DFT results

We ran PET-OMat-S (machine-learned potential) on Al2BP3 in I-4m2 (-1% uniaxial deformation along [100]) and found that its ΔE vs. the undeformed cell is 0.933 meV/atom and its uniaxial stress (tension positive) is -1.650 GPa.
We ran LDA on AlGa2N3 in I-4m2 (at the lattice parameters of In2AlN3) and found that its conduction-band effective mass is 0.12 m_e.
We ran r2SCAN on zirconium in Fm-3m and found that its electronic DOS in a window of about ±0.2 eV centered on the Fermi energy is 1.409 states/eV per atom, its mean Fermi velocity ⟨vF⟩ is 5.004 10⁵ m/s, its ħω_p (directional average) is 6.522 eV and its direction-averaged resistivity scaling figure of merit (ρ0λ) is 6.188 10⁻¹⁶ Ω m².
We ran r2SCAN on NbVMo in I4mm (remark: without LO-TO splitting) and found that its highest-frequency Γ mode without LO–TO splitting is 259 cm^-1.
When ReW3 in P4_2/mmc is calculated with MACE-MPA-0 (machine-learned potential), the Voigt–Reuss–Hill shear modulus is 95.96 GPa, the polycrystalline Young's modulus (Hill) is 262.2 GPa, the c11 is 487.5 GPa, the c12 is 202.7 GPa, the c13 is 246.3 GPa and the c33 is 610.8 GPa.
We ran PBEsol on CHfN2Zr2 in I4/mmm (at the lattice parameters of Ti2HfCN2) and found that its ρ(300 K) is 8 micro-ohm cm.
When Co2Si2Y in I4/mmm is calculated with PET-OMAD-S (machine-learned potential), the V/N is 14 Å^3/atom.
When In2PAs in P3m1 is calculated with PET-OMAD-S (machine-learned potential), the bulk modulus is 59 GPa.
When 3C-silicon carbide in F-43m ((110)-plane biaxial strain: +4.5%, cell clamped out of plane) is calculated with PBEsol, the conduction-band effective mass is 0.30 m_e. In experiments on unstrained SiC (3C, F-43m), the electron mass is 0.32 m_e (conductivity).
When AlRu in P6_3/mmc is calculated with r2SCAN, the V/N is 14 Å^3/atom. In experiments on AlRu (Pm-3m), the volume is 13.39 Å³/atom (diffraction).
When cubic cadmium sulphide in F-43m (external pressure of 8 GPa) is calculated with PBEsol, the V/N is 22 Å^3/atom. Experimentally, CdS (F-43m) at ambient pressure has a volume of 24.81 Å³/atom (diffraction).
When Al2Ta in I4/mmm is calculated with PBEsol, the density is 7.947 g/cm3, the average nearest-neighbor distance is 2.789 Å, the a-axis length is 2.789 Å, the unit cell dimension c is 12.62 Å and the average nearest-neighbor distance at the 8-coordinate Al site is 2.828 Å.
We ran GW (G₀W₀@PBE) on antiperovskite Sr3NSb in Pm-3m and found that its computed Eg is 0.5 eV. When it is measured, the band gap is 1.15 eV (powder, diffuse reflectance).
When rhombohedral aluminium fluoride (external pressure of 10 GPa) is calculated with HSE06, the computed minimum direct band gap is 11.12 eV. When AlF3 (R-3c) at ambient pressure is measured, the band gap is 11.0 eV (approximate value).
When rock-salt titanium monocarbide in Fm-3m ((001)-plane biaxial strain: +1.6%, cell clamped out of plane) is calculated with PBEsol, the average nearest-neighbor distance is 2.147 Å, the smallest first-neighbour distance of carbon is 2.147 Å and the largest C–ligand distance in the first coordination shell is 2.181 Å.
When zinc-blende Sn0.5Ge0.5 ((001) in-plane biaxial strain of +1.6%) is calculated with GFN1-xTB (tight binding), the ΔE vs. the undeformed cell is 3.125 meV/atom and the average in-plane stress (σxx + σyy)/2 (tensile > 0) is 1.081 GPa.